Calculations on Gd2Ag2In (P4/mbm) with r2SCAN yield a transverse speed of sound in a polycrystal of 1.825 km/s and an elastic Debye temperature of 209.6 K.

Calculations on Au2LuYBa2Te6 (C2/m) with PET-OMat-S (machine-learned potential) yield a formation energy of -1.2 eV/atom.

With LDA, we obtain for RhAuGeS4 (Imma) (-0.75% equibiaxial strain in (100)) a calculated smallest direct gap of 0.734 eV.

Calculations on C4H4O2 (P21) with r2SCAN+D3(BJ) yield a calculated band gap of 3.9 eV.

With HSE06, we obtain for SnPb3SeTe2S (Pmm2) (+0.8% equibiaxial strain in (001)) a longest distance from Se to its first shell of neighbours of 3.183 Å and a strain normal to the (001) plane of -0.690 %.

With MACE-MPA-0 (machine-learned potential), we obtain for GaCoPt (C2/m) a volume of 14 Å³/atom.

Calculations on 211 MAX phase AlV2C (-0.8% equibiaxial strain in (11-20)) with PBEsol yield a density of states within about 0.2 eV of the Fermi level of 0.545 states/eV per atom, an energy relative to the unstrained cell of 1.981 meV/atom and a mean in-plane stress, positive in tension of -3.299 GPa.

Calculations on VPd2 (Immm) (+2% biaxial strain in the (010) plane) with HSE06 yield a volume of 14 Å³/atom. In the lab, unstrained VPd2 (Immm) shows a volume of 14.18 Å³/atom (diffraction).